According to r2SCAN meta-GGA, Fe8N7 (R-3m) has a formation energy of -0.06 eV/atom. At the vdW-DF-cx level, AgGeBr3 (R3c) shows a density of 5.13 g/cm3 and a signed distance to the hull of all other phases (positive above) of 33 meV/atom. According to r²SCAN+rVV10, Br6MoRu (P42/m) (remark: the magnetic order is undecided) has a largest atom-resolved magnetic moment of 1.75 Bohr magnetons, a saturation magnetic polarisation J_s of 0.10 T, an abs((N_↑ − N_↓)/(N_↑ + N_↓)) at E_F of 100 % and an energetic preference for ferromagnetism over the lowest-lying alternative ordering of 2.7 meV per magnetic atom. According to DFT (PBE), NbNiSe2 (P63/mmc) has a formation energy of -0.50 eV/atom. At the r²SCAN+rVV10 level, MoRb2Se4 (Pnma) shows a volume per atom of 32.6 Å³ per atom. According to r2SCAN meta-GGA, AgCs2Se4Ta (C2) has a density of 5.01 g/cm3, a signed distance to the hull of all other phases (positive above) of 7 meV/atom and a cohesive energy per atom of 3.93 eV/atom. According to HSE06+D3, P2S6Sn (C2) has a calculated energy gap of 2.16 eV. As measured, P2S6Sn (layered rhombohedral R3) has a band gap of 2.3 eV (single crystal, UV-Vis-NIR transmission). At the r²SCAN+rVV10 level, KCd4As3 (P4/mmm) shows a formation energy of -0.31 eV/atom. At the r²SCAN+rVV10 level, TlSbAs2O6 (P-3m1) shows a magnetic moment per atom of 0.00 μ_B/atom. According to HSE06 hybrid DFT, lithium indium selenide (P-3m1) has a calculated minimum vertical gap between the valence and conduction bands of 2.38 eV. Experiment gives LiInSe2 (Pna21) a band gap of 2.85 eV. At the HSE06 with spin-orbit coupling level, InNaTe2 (I4/mcm) shows an E_g,dir − E_g (HSE06+SOC) of 0.27 eV and a decrease in the HSE06 bandgap on including SOC of 0.11 eV. According to r2SCAN meta-GGA, MnO3Tc (R3c) has a formation energy of -1.77 eV/atom. At the r2SCAN meta-GGA level, LuYF6 (P-1) shows a volume per atom of 13.0 Å³ per atom. At the HSE06 hybrid DFT level, Ag4BaSe2Te (R-3m) shows a calculated energy gap of 0.43 eV. At the r2SCAN meta-GGA level, MnNiO2 (R-3m) shows a density of 6.18 g/cm3, a signed distance to the hull of all other phases (positive above) of 74 meV/atom and a cohesive energy per atom of 4.93 eV/atom. According to r²SCAN+U, Bi2CoFeO6 (Cm) has a formation energy of -1.40 eV/atom.